DFT results

Q: What does GFN1-xTB (tight binding) give for Al4 As1 P2 Sb1 in P-42m?
A: The elastic constant C44 is 23.96 GPa, the Poisson's ratio (Hill average) is 0.327, the Vickers hardness (empirical estimate) is 3.577 GPa, the longitudinal speed of sound in a polycrystal is 5.191 km/s, the transverse speed of sound in a polycrystal is 2.630 km/s and the elastic Debye temperature is 312.2 K.

Q: What does DFT (PBEsol) give for ordered Hg₀.₅Zn₀.₅Se in P3m1 (remark: doubtful)?
A: The elastic constant C44 is 16.59 GPa, the Poisson's ratio (Hill average) is 0.355, the longitudinal speed of sound in a polycrystal is 3.411 km/s, the transverse speed of sound in a polycrystal is 1.619 km/s and the elastic Debye temperature is 184.2 K.

Q: What does SevenNet-l3i5 (machine-learned potential) give for CrMoN2 in P-3m1?
A: The elastic constant C44 is 113.0 GPa, the Poisson's ratio (Hill average) is 0.315, the longitudinal speed of sound in a polycrystal is 7.499 km/s, the transverse speed of sound in a polycrystal is 3.898 km/s and the elastic Debye temperature is 613.8 K.

Task: estimate the PET-OMAD-S+D3(BJ) (machine-learned potential) result for In1 N4 Sc2 Y1 in I-4m2.
Answer: elastic constant C44 127.0 GPa, Poisson's ratio (Hill average) 0.225, longitudinal speed of sound in a polycrystal 7.671 km/s, transverse speed of sound in a polycrystal 4.571 km/s and elastic Debye temperature 657.2 K

Q: What does PET-OMAD-S (machine-learned potential) give for Sn2 W1 in P6₂22?
A: The elastic constant C44 is 57.28 GPa, the Poisson's ratio (Hill average) is 0.297, the longitudinal speed of sound in a polycrystal is 4.417 km/s, the transverse speed of sound in a polycrystal is 2.375 km/s and the elastic Debye temperature is 295.2 K.

Q: What does PET-OMat-S (machine-learned potential) give for C1 N2 V1 Zr2 in P-3m1?
A: The elastic constant C44 is 166.2 GPa, the Poisson's ratio (Hill average) is 0.239, the longitudinal speed of sound in a polycrystal is 7.901 km/s, the transverse speed of sound in a polycrystal is 4.629 km/s and the elastic Debye temperature is 679.6 K.

Q: What does PET-OMAD-S+D3(BJ) (machine-learned potential) give for Br3 Cl3 Cs2 Sn2 in P4mm?
A: The elastic constant C44 is 4.37 GPa and the Poisson's ratio (Hill average) is 0.314.

Task: estimate the SevenNet-0 (machine-learned potential) result for ordered Sn₀.₇₅Si₀.₂₅ in P-4m2.
Answer: elastic constant C44 16.52 GPa, Poisson's ratio (Hill average) 0.362, Vickers hardness (empirical estimate) 2.202 GPa, longitudinal speed of sound in a polycrystal 3.666 km/s, transverse speed of sound in a polycrystal 1.703 km/s and elastic Debye temperature 180.4 K

Task: estimate the PET-OMat-S (machine-learned potential) result for Al2 Co1 Ni1 in R3m.
Answer: elastic constant C44 62.75 GPa, Poisson's ratio (Hill average) 0.310, longitudinal speed of sound in a polycrystal 6.055 km/s, transverse speed of sound in a polycrystal 3.177 km/s and elastic Debye temperature 451.8 K

Q: What does PET-OMat-S+D3(BJ) (machine-learned potential) give for Hf1 S4 Sn1 in P3m1?
A: The elastic constant C44 is 6.20 GPa and the Poisson's ratio (Hill average) is 0.265.

Task: estimate the PET-OMat-S (machine-learned potential) result for Mn2PI in P-6m2 (remark: not the ground state).
Answer: elastic constant C44 4.65 GPa and Poisson's ratio (Hill average) 0.195

Task: estimate the r2SCAN meta-GGA result for Ti (titanium) in Fm-3m.
Answer: elastic constant C44 65.68 GPa, Poisson's ratio (Hill average) 0.340, longitudinal speed of sound in a polycrystal 6.012 km/s, transverse speed of sound in a polycrystal 2.958 km/s and elastic Debye temperature 381.5 K
Experiment gives Ti (P63/mmc) a Poisson's ratio of 0.34 (>99% purity), a longitudinal speed of sound of 6.07 km/s (polycrystal, 295 K) and a transverse speed of sound of 3125 m/s, or 3.125 km/s (298 K). Experiment gives Ti (phase not stated) a Debye temperature of 420 K (mostly from low-temperature calorimetry).

Q: What does SevenNet-l3i5 (machine-learned potential) give for Bi1 Cs1 F4 in R-3m?
A: The elastic constant C44 is 18.07 GPa, the Poisson's ratio (Hill average) is 0.340, the longitudinal speed of sound in a polycrystal is 3.373 km/s, the transverse speed of sound in a polycrystal is 1.661 km/s and the elastic Debye temperature is 203.3 K.

Task: estimate the PET-OMAD-S (machine-learned potential) result for Hf6NbC4N3 in R3m.
Answer: elastic constant C44 191.9 GPa, Poisson's ratio (Hill average) 0.232, longitudinal speed of sound in a polycrystal 6.039 km/s, transverse speed of sound in a polycrystal 3.567 km/s and elastic Debye temperature 517.5 K

Task: estimate the Stillinger-Weber (force field) result for Cd2 Hg6 S5 Se3 in P3m1.
Answer: elastic constant C44 22.53 GPa

Q: What does RPBE give for face-centered cubic elemental ruthenium?
A: The elastic constant C44 is 239.8 GPa, the Poisson's ratio (Hill average) is 0.240, the longitudinal speed of sound in a polycrystal is 6.686 km/s, the transverse speed of sound in a polycrystal is 3.908 km/s and the elastic Debye temperature is 535.0 K.
Experimentally, Ru (P63/mmc) has a longitudinal speed of sound of 6728 m/s (polycrystal, 293 K). Experimentally, Ru (hcp, P63/mmc) has a Poisson's ratio of 0.25 and a transverse speed of sound of 3.74 km/s. Experimentally, Ru (hexagonal, P63/mmc) has a Debye temperature of 600 K (approximate).

Q: What does MACE-MPA-0 (machine-learned potential) give for wurtzite magnesium monoxide?
A: The elastic constant C44 is 55.74 GPa, the Poisson's ratio (Hill average) is 0.318, the longitudinal speed of sound in a polycrystal is 8.222 km/s, the transverse speed of sound in a polycrystal is 4.249 km/s and the elastic Debye temperature is 616.8 K.
Measurements on MgO (Fm-3m) find a Poisson's ratio of 0.185 (isotropic average of measured elastic constants), a longitudinal speed of sound of 9.71 km/s (298 K), a transverse speed of sound of 5.968 km/s (polycrystal, 99.95% dense, 295 K, ultrasonic interferometry) and a Debye temperature of 940 K (from elastic constants, low-temperature limit).

Task: estimate the PET-OMat-S (machine-learned potential) result for Ga2 Ge1 In2 Te5 in R3m.
Answer: elastic constant C44 13.11 GPa, Poisson's ratio (Hill average) 0.325, longitudinal speed of sound in a polycrystal 3.097 km/s, transverse speed of sound in a polycrystal 1.578 km/s and elastic Debye temperature 172.6 K

Task: estimate the SevenNet-0 (machine-learned potential) result for ordered Zr₀.₇₅Hf₀.₂₅O₂ in R-3m.
Answer: elastic constant C44 134.0 GPa, Poisson's ratio (Hill average) 0.316, longitudinal speed of sound in a polycrystal 7.074 km/s, transverse speed of sound in a polycrystal 3.670 km/s and elastic Debye temperature 545.8 K

Q: What does PET-OMat-S (machine-learned potential) give for Hf2 N5 V1 Zr2 in R-3m?
A: The elastic constant C44 is 168.2 GPa, the Poisson's ratio (Hill average) is 0.261, the longitudinal speed of sound in a polycrystal is 6.589 km/s, the transverse speed of sound in a polycrystal is 3.748 km/s and the elastic Debye temperature is 551.8 K.

Q: What does DFT (PBE) give for rock-salt VC in Fm-3m?
A: The elastic constant C44 is 182.8 GPa, the Poisson's ratio (Hill average) is 0.222, the longitudinal speed of sound in a polycrystal is 10.03 km/s, the transverse speed of sound in a polycrystal is 5.999 km/s and the elastic Debye temperature is 948.3 K.
Experiment gives VC (Fm-3m) a Poisson's ratio of 0.22 (298 K).

Task: estimate the MACE-MPA-0 (machine-learned potential) result for Ba2 Hf1 O6 Pb1 in P4/mmm.
Answer: elastic constant C44 64.52 GPa, Poisson's ratio (Hill average) 0.264, longitudinal speed of sound in a polycrystal 5.248 km/s, transverse speed of sound in a polycrystal 2.972 km/s and elastic Debye temperature 393.9 K

Q: What does SevenNet-0 (machine-learned potential) give for C1 Cd2 Mg6 N1 in P4/mmm?
A: The elastic constant C44 is 26.62 GPa, the Poisson's ratio (Hill average) is 0.326, the longitudinal speed of sound in a polycrystal is 5.211 km/s, the transverse speed of sound in a polycrystal is 2.650 km/s and the elastic Debye temperature is 340.4 K.

Task: estimate the GFN1-xTB (tight binding) result for ordered Sn₀.₆₂₅Si₀.₃₇₅ in P3m1.
Answer: elastic constant C44 15.82 GPa, Poisson's ratio (Hill average) 0.346, Vickers hardness (empirical estimate) 2.659 GPa, longitudinal speed of sound in a polycrystal 3.939 km/s, transverse speed of sound in a polycrystal 1.909 km/s and elastic Debye temperature 207.6 K